Calculated properties

| crystal | symmetry | system | measured | theory | remark | result |
|---|---|---|---|---|---|---|
| Re2Pb | I4/mmm | - | - | PBEsol | - | lowest optical phonon at the zone centre (negative if imaginary) 25.40 cm⁻¹ |
| ScRuFe2O6 | R3 | +1.5% shear strain between [0001] and [11-20] | - | PBEsol | - | mean distance to the nearest neighbour 1.948 Å; shortest distance from O to its first shell of neighbours 1.897 Å; longest distance from O to its first shell of neighbours 2.184 Å |
| beta-Si3N4 | - | biaxial ε∥ = -0.75%, (0001) plane | - | PBE+D3 | - | energy relative to the unstrained cell 2.032 meV/atom; mean in-plane stress, positive in tension -4.147 GPa |
| Hf2CO2 | #139 | - | - | r²SCAN+D3(BJ) | - | volume 15.3 Å³/atom |
| Co2Fe3 | #139 | biaxial ε∥ = +1.5%, (001) plane | - | PET-OMat-S (machine-learned potential) | - | energy relative to the unstrained cell 3.860 meV/atom; mean in-plane stress, positive in tension 3.570 GPa |
| PdCo | #12 | - | PdCo (phase not stated): ordered moment 1.97 μB (for Co, neutron diffraction) | vdW-DF-cx | - | density of states within about 0.2 eV of the Fermi level 1.218 states/eV per atom; mean Fermi velocity 2.586 10⁵ m/s; spin polarisation near the Fermi level -79.12 %; largest spin moment on one atom 1.877 μB |
| 1T-HfS2 | #164 | +3% biaxial strain parallel to (0001), zero out-of-plane strain | unstrained HfS2 (P-3m1): band gap 2.02 eV (300 K, transmittance and thermoreflectance) | HSE06@PBE | - | computed band gap 2.02 eV |
| tetragonal TiPbO3 | #99 | under uniaxial strain of -1.5% in the [001] direction | - | PBEsol | doubtful | mean electron mass 0.81 m_e |
| MoS2 | - | 2D sheet, under an in-plane biaxial strain of -1.6% | - | HSE06 | - | ionization energy 6.30 eV |
| wurtzite GaP | P63mc | +1.6% uniaxial strain along [11-20] | unstrained GaP (zincblende, F-43m): static permittivity 11.1 (298 K) | PBEsol | doubtful | static permittivity 12.4 |
| InAlO3 | R3c | - | - | SevenNet-0 (machine-learned potential) | - | energy of formation -2.25 eV/atom |
| BiAgO2 | #166 | - | - | PBE | doubtful: it includes the strain energy of another functional's geometry | energy of formation -0.70 eV/atom |
| Co2Zr | #227 | - | - | PBEsol | - | lowest optical phonon at the zone centre (negative if imaginary) 105.4 cm⁻¹ |
| InTlH2O2 | #38 | - | - | rev-vdW-DF2 | - | density 6.261 g/cm³; mean distance to the nearest neighbour 1.451 Å; lattice constant a 4.025 Å; lattice constant b 3.884 Å; lattice constant c 11.98 Å; mean distance from the Tl site to its first shell of neighbours 2.510 Å |
| VHf5C4 | #164 | - | - | WC | doubtful: the k-mesh, or the interpolation on it, may be too coarse | density of states within about 0.2 eV of the Fermi level 0.334 states/eV per atom |
| ordered Sn0.5Ge0.5C7 | #115 | biaxial ε∥ = -1%, (001) plane | - | LDA | - | energy relative to the unstrained cell 3.475 meV/atom; mean in-plane stress, positive in tension -7.749 GPa |
| MoTiCN | #156 | under uniaxial strain of -0.5% in the [0001] direction | - | PBEsol | - | volume 10.1 Å³/atom |
| Pt3Co3Mo2 | #47 | - | - | PBEsol | - | energy of formation -0.08 eV/atom |
| ordered Hf0.5Ti0.5B2 | #191 | - | - | r2SCAN | without LO-TO splitting | top optical phonon 863 cm-1 |
| Ag2CO3 | P21/m | - | a = 4.852, b = 9.553, c = 3.255 Å (diffraction structure refinement, on the paper's own axes), density 6.077 g/cm³ (monoclinic, 293 K) | PBE | - | lattice constant a 3.351 Å; lattice constant b 9.747 Å; lattice constant c 5.061 Å; density 5.595 g/cm³; mean distance to the nearest neighbour 1.604 Å; β of the conventional cell 98.00 ° |
| ordered PtGe0.5Si0.5 | #26 | - | - | PET-MAD-S 1.6 (machine-learned potential) | - | energy of formation -0.56 eV/atom |
| LaLi3PAs | #156 | - | - | HSE06 | - | computed smallest direct gap 1.363 eV |
| BiCuBr2I2 | #10 | pressurized to 1.5 GPa | - | LDA+U | - | mean electron mass 0.40 m_e |
| TaNbS2F4 | P4/mmm | -3% uniaxial strain along [100], other dimensions held | - | CHGNet 0.3.0 (machine-learned potential) | - | energy relative to the unstrained cell 15.22 meV/atom; uniaxial stress, positive in tension -8.130 GPa |
| ScBN2 | #156 | - | - | r2SCAN | doubtful | mean electron mass 0.94 m_e |
| CrHg2O4 | - | 2D sheet | - | r2SCAN | - | ionization energy 7.87 eV |
| Ti2ZrPb3O9 | #25 | - | - | SevenNet-l3i5 (machine-learned potential) | - | volume 14.5 Å³/atom |
| Mo4Ti4C5 | #8 | biaxial ε∥ = +2%, (010) plane | - | PBE | - | lattice constant a 10.62 Å; lattice constant b 6.019 Å; lattice constant c 6.171 Å; density 6.523 g/cm³; mean distance to the nearest neighbour 2.103 Å; shortest distance from C to its first shell of neighbours 2.076 Å |
| AlScLa2O6 | #123 | - | - | PBE | - | energy of formation -3.33 eV/atom |
| ordered GeTe0.5Se0.5 | #26 | - | - | LDA | - | hole mass (harmonic mean over directions) 0.300 m_e |
| FeGaO3 | #148 | - | FeGaO3 (Pc2_1n, Pna21): ordered moment 3.9 μB (for Fe, Fe1 site) | PBEsol | - | largest spin moment on one atom 3.854 μB |
| SbTaAs2I2 | #187 | - | - | PBE+D3(BJ) | - | energy of formation -0.09 eV/atom |